Calculated properties

Q: What does DFT-r2SCAN give for CaLaPd$_2$As$_2$ (P-3m1) (-1.5% equibiaxial strain in (0001))?
A: The DOS within ~0.2 eV of E$_F$ is 0.224 states/eV per atom, the E(ε) − E(0) is 8.001 meV atom⁻¹ and the average in-plane stress (tensile positive) is -3.965 GPa.

Q: What does DFT-r2SCAN give for Al$_2$LiAgO$_4$ (P-6m2)?
A: The volume per atom is 10.4 Å³ per atom.

Task: estimate the DFT-HSE06 result for ordered Ba$_{0.75}$Ca$_{0.25}$S (P4/mmm) (at the lattice parameters of Ba$_3$CaSe$_4$).
Answer: average nearest-neighbor distance 3.093 Å and average S-site bond length (6 nearest neighbors) 3.246 Å

Q: What does DFT-PBEsol give for Ba$_4$Co$_4$SiGe$_3$ (I4mm) (+1% equibiaxial strain in (001))?
A: The volume per atom is 25.8 Å³ per atom.

Q: What does DFT-PBEsol give for BaGa (P-1)?
A: The DOS within ~0.2 eV of E$_F$ is 0.639 states/eV per atom, the Hill-averaged shear modulus G$_H$ is 14.39 GPa, the Young's modulus (Voigt–Reuss–Hill average) is 36.60 GPa, the Hill-averaged Poisson ratio is 0.272, the polycrystalline longitudinal sound velocity is 2.906 km s⁻¹ and the v$_t$ (polycrystal) is 1.627 km s⁻¹.

Q: What does DFT-PBEsol give for Na$_3$NiO$_2$ (P4$_2$/mnm) (magnetic moments reversed on every other (001) plane)?
A: The total magnetic moment per atom is 0.00 μB/atom.

Q: What does DFT-HSE06 give for Y3Cu4Ge4 (Immm) (+1.5% uniaxial strain along [001]) (remark: doubtful: the average over energy may be far from the value at the Fermi level itself, and can even change the other way)?
A: The DOS within ~0.4 eV of E$_F$ is 0.174 states/eV per atom.

Task: estimate the DFT-PBEsol result for Mg$_2$Zn$_3$S$_2$Se$_3$ (Imm2) (+2% equibiaxial strain in (010)).
Answer: conduction-band effective mass 0.15 m₀

Task: estimate the GW (G₀W₀@r2SCAN) result for SrPS$_4$ (P-1).
Answer: calculated VBM–CBM gap 3.62 eV

Task: estimate the DFT-PBEsol result for Au$_2$InBi$_2$ (P2$_1$/m) (+0.8% equibiaxial strain in (100)).
Answer: calculated VBM–CBM gap 0.00 eV

Q: What does PBE0 give for C$_3$H$_{20}$N$_4$S$_{10}$ (Fmm2) (at p = 1 GPa)?
A: The calculated VBM–CBM gap is 3.20 eV.

Task: estimate the DFT-r2SCAN result for wurtzite LiBr (at p = 4.5 GPa).
Answer: directionally averaged hole effective mass (harmonic mean) 0.972 m₀

Q: What does DFT (LDA) give for Ag2HgSiS4 (Pmn21) (-4.5% biaxial strain in the (001) plane)?
A: The calculated VBM–CBM gap is 0.36 eV.

Task: estimate the DFT-r2SCAN result for RhAu$_8$ (I4/mmm) ([001] axis strained uniaxially by -1.5%).
Answer: avg. transverse strain ε$_T$ 0.722 %

Task: estimate the HSE06+D3 result for C$_{14}$H$_{12}$N$_2$O$_4$ (P-1).
Answer: largest O–ligand distance in the first coordination shell 1.226 Å

Task: estimate the DFT-PBEsol result for W$_2$Nb$_2$CN (P3m1).
Answer: volume per atom 12.9 Å³ per atom

Task: estimate the r2SCAN+D3(BJ) result for Kr (Fm-3m) (+3% biaxial strain in the (111) plane).
Answer: directionally averaged hole effective mass (harmonic mean) 2.139 m₀, E(ε) − E(0) 1.629 meV atom⁻¹ and average in-plane stress (tensile positive) 0.167 GPa

Task: estimate the rVV10 result for CHN$_5$O$_3$ (Cc).
Answer: bulk modulus B 16 GPa

Task: estimate the WC result for Pd4InSn2Sb (I4/mmm) (on the lattice of Au4InSn2Sb) (remark: doubtful).
Answer: DOS within ~0.2 eV of E$_F$ 0.607 states/eV per atom

Q: What does r2SCAN+D3(BJ) give for Ca$_2$CoO$_3$Br (P4/nmm)?
A: The enthalpy of formation is -2.40 eV per atom.

Task: estimate the DFT-PBEsol result for Sc$_2$Au$_2$In$_3$ (C2/m).
Answer: calculated VBM–CBM gap 0.00 eV

Task: estimate the vdW-DF-C09 result for CdSnN2 (I-42d).
Answer: volume per atom 15.8 Å³ per atom

Task: estimate the r2SCAN+D3(BJ) result for C6H6N4O2 (P-1) (+1.5% biaxial strain in the (001) plane).
Answer: calculated VBM–CBM gap 2.73 eV

Q: What does DFT-r2SCAN give for NbRu2Ag (P4/mmm)?
A: The calculated VBM–CBM gap is 0.00 eV.

Q: What does DFT-HSE06 give for Hf$_3$Zr$_3$RuSb$_2$ (P-62m)?
A: The calculated VBM–CBM gap is 0.00 eV.

Task: estimate the MACE-MPA-0 (machine-learned potential) result for UReB3 (P63/mmc) (+0.8% uniaxial strain along [11-20]).
Answer: E(ε) − E(0) 1.086 meV atom⁻¹ and σ$_{uniaxial}$ (tensile > 0) 3.776 GPa

Task: estimate the DFT-r2SCAN result for NpSi2 (C2/c) (+3% biaxial strain in the (001) plane).
Answer: total magnetic moment per atom 0.00 μB/atom

Q: What does rMS-RPBEl give for TiTa$_2$ (P6$_3$/mmc)?
A: The DOS within ~0.4 eV of E$_F$ is 1.589 states/eV per atom.

Q: What does SCAN+rVV10 give for TaAg$_6$Al$_5$ (Cmmm) (at the lattice parameters of TaRu$_6$Al$_5$)?
A: The DOS within ~0.4 eV of E$_F$ is 0.362 states/eV per atom.

Task: estimate the DFT-r2SCAN result for Y$_4$Ag$_3$Hg (P4/mmm).
Answer: DOS within ~0.2 eV of E$_F$ 0.616 states/eV per atom

Q: What does DFT (LDA) give for NiAs-type IrSn (+0.75% equibiaxial strain in (11-20))?
A: The calculated VBM–CBM gap is 0.00 eV.

In experiments on unstrained RhIn (Pm-3m), the volume is 16.32 Å³/atom (diffraction).
Task: estimate the SG4 result for CsCl-type RhIn (Pm-3m) (+3% equibiaxial strain in (001)).
Answer: volume per atom 16.6 Å³ per atom